DFT results

S (sulfur) [Pm-3m] by MACE-MPA-0 (machine-learned potential) → volume per atom 17.3 Å³ per atom; vs expt.: S (Fddd): volume = 25.52 Å³/atom (diffraction)